Calculated properties

Compound & Space group & System & Method & Remark & Result & experimental value \\
\hline
trigonal ordered Mg$_{0.5}$Zn$_{0.5}$Se & P3m1 & under biaxial strain of -1.6% in the (0001) plane & PBE0@PBE & - & theoretical energy band gap 3.4 eV & - \\
monoclinic Ga$_{2}$Al$_{2}$PAs$_{3}$ & Cm & - & HSE06@PBE & - & theoretical energy band gap 1.6 eV & - \\
Ge2Y2Te5 & P-3m1 & +3% biaxial strain in the (0001) plane, other dimensions held & rev-vdW-DF2 & - & nearest-neighbor distance averaged over all atoms 3.029 Å; shortest bond length from Ge to its first coordination sphere 3.046 Å; maximum first-shell bond length around germanium 3.077 Å & - \\
cubic tin monoxide (SnO) & F-43m & - & PBEsol & - & V/N 19 Å3/atom & SnO (P4/nmm): volume = 17.48 Å³/atom (diffraction) \\
orthorhombic lanthanum gallate (LaGaO$_{3}$) & Imma & +1.5% [001] uniaxial strain & MACE-MPA-0+D3(BJ) (machine-learned potential) & - & ΔE vs. the undeformed cell 2.157 meV/atom; uniaxial tensile stress (negative in compression) 3.892 GPa & - \\
Li2PNO2 & Cmc21 & +2% biaxial strain in the (010) plane & PBEsol & - & lowest zone-center optical phonon frequency (negative if imaginary) 190.6 cm^-1; average high-frequency dielectric constant 3.007; directionally averaged long-wavelength refractive index 1.734 & - \\
MgFeO3 & R-3 & - & PBE & - & lattice parameter along the a axis 4.954 Å; lattice constant c 13.74 Å; volumetric mass density 4.373 g/cm^3; nearest-neighbor distance averaged over all atoms 1.919 Å; shortest bond length from Fe to its first coordination sphere 1.892 Å; maximum first-shell bond length around iron 1.898 Å & - \\
orthorhombic Ga$_{5}$N$_{2}$Sb$_{3}$ & Imm2 & pressurized to 3 GPa & r2SCAN & - & V/N 18 Å3/atom & - \\
cubic Fe$_{21}$In$_{2}$P$_{6}$ & Fm-3m & - & PBE & - & lattice parameter along the a axis 11.25 Å & - \\
hexagonal TlGaSSe & P-6m2 & +1% [1-100] uniaxial strain & PBE+D3(BJ) & - & lattice parameter along the a axis 3.915 Å; lattice constant c 15.83 Å; volumetric mass density 6.127 g/cm^3; nearest-neighbor distance averaged over all atoms 2.537 Å; shortest bond length from Se to its first coordination sphere 2.510 Å; maximum first-shell bond length around selenium 2.519 Å & - \\
trigonal K$_{3}$Sb$_{2}$Cl$_{9}$ & P321 & - & r2SCAN & - & directional harmonic mean hole mass ⟨1/m$_{h}$*⟩⁻¹ 0.755 mₑ & - \\
trigonal PbMg$_{5}$SeTe$_{5}$ & P3m1 & - & PBE & doubtful & directional harmonic mean hole mass ⟨1/m$_{h}$*⟩⁻¹ 2.336 mₑ & - \\
ZB gallium arsenide & - & - & PBE0 & - & theoretical energy band gap 1.5 eV & band gap = 1.42 eV (298 K, direct) \\
monoclinic In$_{2}$Ga$_{2}$SiO$_{8}$ & C2/m & - & PBEsol & doubtful: it includes the strain energy of another functional's geometry & enthalpy of formation -1.9 eV/atom & - \\
orthorhombic CuAuGe$_{2}$ & Pmn2$_{1}$ & - & PBE & - & theoretical energy band gap 0.0 eV & - \\
monoclinic Ag$_{3}$Au$_{2}$InSn$_{2}$ & Pm & - & PBEsol & - & density of electronic states g(E) within roughly 0.2 eV on either side of the Fermi level 0.310 states/eV per atom & - \\
monoclinic Co$_{2}$S$_{3}$O$_{8}$ & C2/c & - & PBE+U & - & V/N 15 Å3/atom & - \\
h-BN & P63/mmc & -3% uniaxial strain along [1-100], other dimensions held & rev-vdW-DF2 & - & nearest-neighbor distance averaged over all atoms 1.416 Å; shortest bond length from N to its first coordination sphere 1.416 Å; maximum first-shell bond length around nitrogen 1.433 Å & - \\
InSb & P4/mmm & - & PBE+SOC & - & density of electronic states g(E) within roughly 0.2 eV on either side of the Fermi level 0.544 states/eV per atom; average Fermi velocity 10.27 10⁵ m/s & - \\
orthorhombic CsTiTeSe & Pmm2 & - & LDA & - & theoretical energy band gap 0.0 eV & - \\
hexagonal thallium gallium disulfide (TlGaS$_{2}$) & P-6m2 & - & r²SCAN+rVV10 & - & directional harmonic mean hole mass ⟨1/m$_{h}$*⟩⁻¹ 0.214 mₑ & - \\
InGa3AlN5 & R3m & - & LDA & - & theoretical minimum direct energy gap 0.906 eV & - \\
LiGaS2 & P3m1 & - & PBEsol & - & electron band mass 0.19 mₑ & - \\
trigonal WMoS$_{3}$Se & P3m1 & - & PBE+D3(BJ) & - & lowest zone-center optical phonon frequency (negative if imaginary) 31.58 cm^-1; average high-frequency dielectric constant 12.62; directionally averaged long-wavelength refractive index 3.553 & - \\
trigonal CoPd & P3m1 & ε = +2.4% along [0001], all other strain components zero & EAM (force field) & - & ΔE vs. the undeformed cell 5.929 meV/atom; uniaxial tensile stress (negative in compression) 5.874 GPa & - \\
L12 yttrium trialuminide & Pm-3m & - & PBEsol & - & elastic stiffness c44 67.44 GPa; ν (Hill average) 0.182; polycrystalline longitudinal sound velocity 6.708 km/s; polycrystalline shear wave velocity 4.181 km/s; θ$_{D}$ from the mean sound velocity 515.6 K & - \\
Sn3Ge5 & Pm & at 2 GPa & r2SCAN & - & density of electronic states g(E) within roughly 0.4 eV on either side of the Fermi level 0.047 states/eV per atom & - \\
rhombohedral Na$_{2}$SnWO$_{6}$ & R-3 & - & LAK & - & enthalpy of formation -2.2 eV/atom & - \\
orthorhombic Ti$_{3}$Co$_{2}$NiSi$_{3}$ & Amm2 & under biaxial strain of +0.75% in the (001) plane & SevenNet-l3i5 (machine-learned potential) & - & V/N 13 Å3/atom & - \\
AsMnO3 & I4mm & - & rev-vdW-DF2 & - & density of electronic states g(E) within roughly 0.4 eV on either side of the Fermi level 0.282 states/eV per atom; spin polarization near the Fermi level 78.01 %; maximum spin magnetic moment on a single atom 3.933 μ_B & - \\
trigonal SnSSe & P3m1 & lattice parameters set to GeSSe values & PBE+D3(BJ) & - & theoretical minimum direct energy gap 1.351 eV & - \\
orthorhombic Ti$_{2}$Mo$_{3}$Co$_{3}$ & Amm2 & - & PET-OMat-S (machine-learned potential) & - & lowest zone-center optical phonon frequency (negative if imaginary) -115.0 cm^-1 & - \\